Computed values

Calculations on a Ga$_\text{B}$ center (site 2 of 2) in Al$_{2}$B$_{3}$N$_{5}$ [No. 44] (6.67% Ga) with HSE06 yield a cell length a of 2.775 Å, a lattice parameter b of 13.86 Å, a lattice parameter c of 4.005 Å, a mean distance between the dopant and its 4 nearest neighbours of 1.881 Å and a per-atom volume change ΔV/V$_{0}$ of 2.794 %.
Calculations on the (100) face of Sc$_{3}$SiN [No. 127] (9.1 Å film) with BEEF-vdW (remark: doubtful: it includes the strain energy of another functional's geometry) yield a surface energy per unit area of 1.40 J/m^2.
Measurements on BaSnO3 (Pm-3m) find a band gap of 3.1 eV (perovskite). Calculations on cubic BaSnO3 [Pm-3m] with DD-r2SCANH yield a calculated widest DOS gap near the Fermi level E$_{F}$ of 3.713 eV and a calculated HOMO-LUMO energy gap ΔE$_{HL}$ of 3.713 eV.
Calculations on a hafnium atom occupying a zirconium lattice site (HfZr) in tetragonal ZrTi2AgN [No. 123] (with 12.5% hafnium) with PBEsol yield a near-Fermi-level density of states (DOS, window half-width ≈ 0.4 eV) of 0.790 states/eV per atom.
Calculations on a Sn$_\text{Bi}$ center in Bi$_{2}$Pd [No. 205] (1 in 16) with rev-vdW-DF2 yield a near-Fermi-level density of states (DOS, window half-width ≈ 0.4 eV) of 0.478 states/eV per atom.
Measurements on CoFe0.5Al0.5 (Pm-3m) find an ordered moment of 2.68 μB (film, 10 nm, for Fe, 300 K, XMCD sum rules). Calculations on L21 Co$_{2}$FeAl with HSE06 yield a near-Fermi-level density of states (DOS, window half-width ≈ 0.4 eV) of 0.420 states/eV per atom, a near-E$_{F}$ spin polarization of -38.32 % and a maximum atom-resolved spin moment of 3.164 Bohr magnetons.
With r2SCAN+D3(BJ)-ATM, we obtain for a 2D slab of CuC$_{4}$N$_{2}$H$_{4}$Cl$_{2}$ [No. 12] (3 layers) a valence band maximum below the vacuum level of 5.89 eV.
Calculations on the (11$\bar{2}$0) face of AuCu$_{2}$Sn$_{3}$ [No. 148] (7.3 Å film) with HSE06 (remark: doubtful: it includes the strain energy of another functional's geometry) yield a surface energy per unit area of 0.79 J/m^2.
With SOGGA, we obtain for a Vac$_\text{Se}^{×}$ center (site 1 of 5) in a sheet of InGa$_{5}$TeSe$_{5}$ (36-atom cell) (remark: doubtful) a valence band maximum below the vacuum level of 5.24 eV.
Calculations on a neutral As-on-Cu antisite in BaCuAsS4 [I-4] (28-atom cell) with r2SCAN yield a calculated widest DOS gap near the Fermi level E$_{F}$ of 1.487 eV and a calculated HOMO-LUMO energy gap ΔE$_{HL}$ of 0.000 eV.
Calculations on a Vac$_\text{Si}^{×}$ center (next to 5 Mo, 1 Si and 3 Zr) in Zr$_{2}$Mo$_{3}$Si$_{4}$ [No. 14] (36-atom cell, from the pure elements) with HSE06 (remark: doubtful: it includes the strain energy of another functional's geometry) yield a formation energy of 2.58 eV.
With vdW-DF-cx, we obtain for the (11$\bar{2}$0) face of Al$_{3}$BN$_{2}$P$_{2}$ [No. 156] (6.6 Å film) an E$_{vac}$ − E$_{CBM}$ of 3.48 eV.
Calculations on Au5Zn4Al [P4/mmm] with PET-MAD-S 1.6 (machine-learned potential) (remark: doubtful: it relaxed to a cell whose proportions differ from the given one's by over 8%) yield a G$_{VRH}$ of 14.50 GPa, an isotropic Young's modulus in the Voigt–Reuss–Hill (VRH) scheme of 41.66 GPa, a second-order elastic constant C$_{11}$ of 116.3 GPa, a second-order elastic constant C$_{12}$ of 112.1 GPa, a second-order elastic constant C$_{13}$ of 107.9 GPa and a second-order elastic constant C$_{33}$ of 108.0 GPa.
With PBEsol, we obtain for a Li$_\text{i}^{×}$ center in AgNCO [No. 160] (32-atom cell, from the pure elements) (remark: doubtful: the cell's symmetry or starting geometry may have kept it from a lower structure) a formation energy of -0.82 eV.
With PBEsol, we obtain for a neutral Si vacancy (site 14 of 14) in SnGeSi14 [R3m] (48-atom cell, from the pure elements) a formation energy of 1.12 eV.
With WC, we obtain for PtAuBi$_{2}$ [No. 166] a calculated band gap of 0.00 eV.